DFT results

HfCu2Rb2S4 (space group C222, orthorhombic) by PET-OMat-S (machine-learned potential) → frequency of the lowest Γ-point optical mode (negative values denote imaginary frequencies) 48.53 cm^-1
TlKS (space group P3m1, trigonal) by MACE-MPA-0 (machine-learned potential) (remark: without LO-TO splitting) → maximum zone-center phonon frequency (no LO-TO splitting) 189 cm^-1
Hf2Ge (space group I4/mcm, tetragonal), +0.5% uniaxial strain along [110] by PET-MAD-S 1.6 (machine-learned potential) → atomic volume 19.2 Å³/atom
Al6Ir2CoTi3 (space group Cmmm, orthorhombic) by HSE06 → atomic volume 14.4 Å³/atom
SrP (space group P-62m, hexagonal) by PBEsol (remark: without LO-TO splitting) → maximum zone-center phonon frequency (no LO-TO splitting) 424 cm^-1
NaSrLaBr6 (space group P3) by HSE06 → computed energy band gap 5.17 eV
Bi2O2Se (space group I4/mmm), -1% uniaxial strain along [100] by AM05 → atomic volume 18.2 Å³/atom [expt.: unstrained Bi2O2Se (I4/mmm): volume 18.49 Å³/atom (diffraction)]
Fe2CaI6 (space group C2/m, monoclinic) by BEEF-vdW (remark: doubtful: it includes the strain energy of another functional's geometry) → formation energy -0.79 eV/atom